First-principles data

[r²SCAN] CaRh2TlGe (I4mm), at a pressure of 5 GPa: electronic density of states near the Fermi level (within about 0.2 eV) = 0.378 states/eV per atom
[GGA-PBEsol] L12 FePd3 (Pm-3m), (110) plane strained biaxially by +4.5%, remaining dimensions unchanged: electronic density of states near the Fermi level (within about 0.2 eV) = 0.921 states/eV per atom, Fermi velocity averaged over the Fermi surface = 2.872 10⁵ m/s, spin polarisation in the vicinity of the Fermi level = -49.05 %, largest local magnetic moment (spin contribution) = 3.412 μB, total energy per atom referenced to zero strain = 70.90 meV atom⁻¹, mean in-plane normal stress in the tension-positive convention = 15.96 GPa [measured: unstrained FePd3 (ordered AuCu3 type, Pm-3m): ordered moment 2.73 μB (for Fe)]
[HSEsol] Ti2ZrVGe2 (P-4m2), -1% biaxial strain in the (001) plane: electronic density of states near the Fermi level (within about 0.2 eV) = 0.644 states/eV per atom
[r²SCAN+SOC] Pd3Au (I4/mmm), at a pressure of 8 GPa: electronic density of states near the Fermi level (within about 0.2 eV) = 1.382 states/eV per atom, Fermi velocity averaged over the Fermi surface = 2.607 10⁵ m/s
[HSEsol] C54 TiSi2 (Fddd), uniaxially strained by +2.4% along [100], zero transverse strain: electronic density of states near the Fermi level (within about 0.2 eV) = 0.271 states/eV per atom, total energy per atom referenced to zero strain = 8.126 meV atom⁻¹, uniaxial stress (tension positive) = 7.865 GPa
[HSE] WSnS2Se2 (P-3m1): electronic density of states near the Fermi level (within about 0.2 eV) = 0.209 states/eV per atom
[HSE] ZrAu (Cmcm): electronic density of states near the Fermi level (within about 0.2 eV) = 0.771 states/eV per atom, Fermi velocity averaged over the Fermi surface = 3.010 10⁵ m/s
[WC] Sc2TeS (P63/mmc), -3.6% biaxial strain in the (0001) plane: electronic density of states near the Fermi level (within about 0.2 eV) = 0.295 states/eV per atom